PBEsol gives B2 RuAl an electron-phonon resistivity at 300 K of 7 micro-ohm cm. When it is measured, the resistivity is 14.3 μΩ cm (polycrystal, 300 K, van der Pauw).
HSE06@PBE predicts that YLuO3 (P3m1) (on the lattice of LaYO3) has a computed VBM–CBM gap of 5.2 eV.
MEAM (force field) gives B20 AlPt (P213) a V/N of 15 Å³/atom.
PBEsol predicts that Ca2BaAs2 (P-3m1) has a lowest optical phonon frequency at Γ (imaginary shown as negative) of 75.63 1/cm, a lattice thermal conductivity (κ_xx + κ_yy + κ_zz)/3 at room temperature of 2.682 W/m·K, a κ_L perpendicular to c at room temperature of 2.779 W/m·K, a κ_ph ∥ c at room temperature of 2.487 W/m·K and a directionally averaged lattice thermal conductivity at room temperature without isotope scattering of 2.693 W/m·K.
PBEsol predicts that rocksalt ScS (Fm-3m) (at 4 GPa) has an electronic density of states near the Fermi level (within about 0.2 eV) of 0.480 states/eV per atom, an average band velocity magnitude at E_F of 7.833 10⁵ m/s, a polarization-averaged intraband plasma energy of 6.995 eV and a ρ_0λ averaged over transport directions of 8.278 10⁻¹⁶ Ω m².
GFN1-xTB (tight binding) gives zincblende AlAs (F-43m) (+2.25% uniaxial strain along [111], other dimensions held) a strain energy of 3.877 meV per atom and a uniaxial stress σ (positive in tension) of 2.527 GPa.
MS2 gives beta-Li3Sb (-1.6% biaxial strain in the (001) plane) a harmonic average of the effective mass of holes over crystal directions of 0.293 m_0, a strain energy of 1.270 meV per atom and an average in-plane stress (σ_xx + σ_yy)/2 (tensile > 0) of -0.743 GPa.
SevenNet-l3i5 (machine-learned potential) gives CuCaSe2 (P4/mmm) a Hill shear modulus of 13.54 GPa, a Young's modulus E in the Hill approximation of 37.16 GPa, an elastic stiffness constant C11 of 113.7 GPa, an elastic stiffness constant C12 of 65.15 GPa, an elastic stiffness constant C13 of 15.46 GPa and an elastic stiffness constant C33 of 60.45 GPa.
PBEsol predicts that Ga2Y (P6/mmm) (+3.6% biaxial strain in the (0001) plane) (remark: without LO-TO splitting) has a top zone-centre optical mode of 240 1/cm.
r2SCAN predicts that Al2Lu (Fd-3m) (on the lattice of LaAl2) has an electronic density of states near the Fermi level (within about 0.2 eV) of 0.555 states/eV per atom.
PBEsol predicts that TaAs2 (I4/mmm) has a mass density of 11.20 g/cm^3, a mean nearest-neighbour (NN) spacing of 2.759 Å, a unit-cell edge length a of 3.399 Å, a cell length c of 8.485 Å and an average distance from the As site to its 8 nearest neighbors of 2.790 Å. In the lab, TaAs2 (NbAs2 type, C2/m) shows a density of 10.34 g/cm³ (X-ray density, X-ray diffraction).
PBEsol predicts that InAu2Sb (P-6m2) (remark: without LO-TO splitting) has a top zone-centre optical mode of 163 1/cm.
rigid-ion Morse (force field) predicts that cassiterite (SnO2) (-4.5% biaxial strain in the (001) plane, other dimensions held) has a strain energy of 84.25 meV per atom and an average in-plane stress (σ_xx + σ_yy)/2 (tensile > 0) of -27.95 GPa.
PET-MAD-S 1.6 (machine-learned potential) gives Nb4Al2CN (P-3m1) a Hill shear modulus of 113.2 GPa, a Young's modulus E in the Hill approximation of 280.4 GPa, an elastic stiffness constant C11 of 313.9 GPa, an elastic stiffness constant C12 of 102.4 GPa, an elastic stiffness constant C13 of 120.7 GPa and an elastic stiffness constant C33 of 295.4 GPa.
PBEsol predicts that hexagonal WC (P-6m2) (+3% biaxial strain in the (0001) plane, other dimensions held) has a mean nearest-neighbour (NN) spacing of 2.229 Å, a minimum first-shell coordination distance d_min of C of 2.229 Å and a largest C–ligand distance in the first coordination shell of 2.229 Å.
LDA gives ScCaGeH (P-6m2) (remark: without LO-TO splitting) a top zone-centre optical mode of 1159 1/cm.
Stillinger-Weber (force field) predicts that ordered HgTe0.75Se0.25 (P-43m) has a bulk modulus B of 44 GPa.
PET-OMAD-S (machine-learned potential) predicts that GaAuO2 (R-3m) has a Hill shear modulus of 61.31 GPa, a Young's modulus E in the Hill approximation of 163.8 GPa, an elastic stiffness constant C11 of 245.0 GPa, an elastic stiffness constant C12 of 96.29 GPa, an elastic stiffness constant C13 of 108.4 GPa and an elastic stiffness constant C33 of 437.1 GPa.
PBEsol gives sphalerite (ZnS) (-2% biaxial strain in the (001) plane) (remark: doubtful) an average in-plane stress (σ_xx + σ_yy)/2 (tensile > 0) of -2.177 GPa.
PBE gives PdMgLiSb (F-43m) a V/N of 18 Å³/atom.
PBE0 predicts that ordered Si0.5Ge0.5 (P-6m2) (+3.6% biaxial strain in the (0001) plane, other dimensions held) has a computed smallest direct gap of 1.247 eV.
PBEsol gives delafossite GaCuO2 (at 20 GPa) (remark: without LO-TO splitting) a top zone-centre optical mode of 795 1/cm. Experiment gives GaCuO2 (rhombohedral delafossite, R-3m) at ambient pressure a highest zone-centre phonon of 729 cm⁻¹ (Raman spectroscopy).
HSE06 gives zincblende CdSe (F-43m) (at 4 GPa) a computed VBM–CBM gap of 1.4 eV. Experiment gives CdSe (zincblende, F-43m) at ambient pressure a band gap of 1.7 eV (300 K).
PBEsol predicts that CdSrGe (P-6m2) has a V/N of 27 Å³/atom.
PBEsol predicts that BeZnS2 (P3m1) (+3% biaxial strain in the (0001) plane) has a perpendicular strain ε_⊥ along the (0001) normal of -1.379 %.
PBE predicts that B1 MgS has a harmonic average of the effective mass of holes over crystal directions of 0.496 m_0.
r2SCAN gives hexagonal NbB2 (-1% biaxial strain in the (11-20) plane) (remark: without LO-TO splitting) a top zone-centre optical mode of 824 1/cm.
PBEsol gives aurostibite (AuSb2) a unit-cell edge length a of 6.671 Å, a mass density of 9.855 g/cm^3, a mean nearest-neighbour (NN) spacing of 2.765 Å, a minimum first-shell coordination distance d_min of Sb of 2.765 Å and a largest Sb–ligand distance in the first coordination shell of 2.892 Å. As measured, it has a = 6.656 Å (pyrite type (C2), X-ray diffraction) and a density of 9.98 g/cm³ (cubic).
WC predicts that 3C-SiC (F-43m) (+2% uniaxial strain along [110]) (remark: doubtful: the result may have an error that comes from the set-up or the analysis) has a m_e* of 0.30 m_0. In experiments on unstrained SiC (zincblende, F-43m), the electron mass is 0.31 m_e.
PBE gives MoTiN2 (P-6m2) (on the lattice of HfMoN2) an electronic density of states near the Fermi level (within about 0.2 eV) of 0.704 states/eV per atom and an average band velocity magnitude at E_F of 2.264 10⁵ m/s.
WC predicts that bcc Nb (at 1.5 GPa) has an electronic density of states near the Fermi level (within about 0.2 eV) of 1.483 states/eV per atom and an average band velocity magnitude at E_F of 5.735 10⁵ m/s.
PET-OMAD-S (machine-learned potential) predicts that ordered Mg0.5Zn0.5O (P3m1) has a lattice thermal conductivity (κ_xx + κ_yy + κ_zz)/3 at room temperature of 37.92 W/m·K, a κ_L perpendicular to c at room temperature of 41.92 W/m·K, a κ_ph ∥ c at room temperature of 29.93 W/m·K and a directionally averaged lattice thermal conductivity at room temperature without isotope scattering of 41.12 W/m·K.